Simulation summary

tetragonal B2PN (P-4m2, no. 115) by r2SCAN -> lowest zone-centre optic mode frequency (negative when imaginary) 428.2 cm-1
tetragonal ZnHgS2 (P-4m2, no. 115), [100] axis strained uniaxially by -0.75% by HSE06 -> calculated direct gap Eg,dir 1.625 eV
orthorhombic Sr4Fe6WO16 (Fmm2, no. 42) by r2SCAN -> maximum atom-resolved spin moment 3.950 μB
tetragonal Zn2SSe (P-4m2, no. 115), under biaxial strain of +1.6% in the (110) plane by Stillinger-Weber (force field) -> strain energy per atom 4.109 meV per atom, average in-plane stress (σxx + σyy)/2 (tensile > 0) 1.889 GPa
orthorhombic TiWCo4 (Pmma, no. 51) by PBEsol -> enthalpy of formation -0.17 eV per atom
PtRuGeSi (Pmc21) by PBE -> density 10.88 g/cc, average nearest-neighbor distance 2.446 Å, lattice parameter a 3.233 Å, cell parameter along the b axis 6.512 Å, lattice parameter c 5.756 Å, mean Ru-site bond distance (CN = 10) 2.686 Å
rhombohedral LaYAl2O6 (R32, no. 155) by r2SCAN -> calculated band-gap energy 5.30 eV
orthorhombic silicon(IV) oxide (SiO2) (Ima2, no. 46), under biaxial strain of +0.8% in the (001) plane by PBEsol -> strain energy per atom 0.459 meV per atom, average in-plane stress (σxx + σyy)/2 (tensile > 0) 0.930 GPa
CoZnO2 (P3m1), P3m1 order with 17% unlike pairs by PBE+U -> total magnetic moment per atom 0.75 μB/atom
cubic strontium titanium trioxide (Pm-3m, no. 221), [111] axis strained by +2.4%, remaining dimensions unchanged by PBE -> strain energy per atom 6.057 meV per atom, uniaxial stress (+ tensile, − compressive) 7.121 GPa
Fe2TiO4 (I41/amd) by r2SCAN -> maximum atom-resolved spin moment 3.610 μB; vs experiment: Fe2TiO4 (phase not stated): ordered moment = 4.2 μB (for Fe, 4.2 K)
sylvanite AuAgTe4, -4.5% biaxial strain in (100), no Poisson relaxation by PBE+D3(BJ) -> average in-plane stress (σxx + σyy)/2 (tensile > 0) -3.593 GPa
hexagonal LiCaP (P-62m, no. 189) by LDA -> enthalpy of formation -1.12 eV per atom
tetragonal SiZrO4 (P-4m2, no. 115) by MACE-MPA-0 (machine-learned potential) -> volume per atom 10.6 Å3/atom; vs experiment: SiZrO4 (I41/amd): volume = 10.94 Å³/atom (diffraction)
hexagonal Ca3SSe2 (P-6m2, no. 187), P-6m2-type order, 25% pairs of dissimilar atoms by PET-MAD-S 1.6+D3(BJ) (machine-learned potential) -> enthalpy of formation -2.36 eV per atom
trigonal Hf2SnSe6 (P-3m1, no. 164) by PBE+D3(BJ) -> volume per atom 24.8 Å3/atom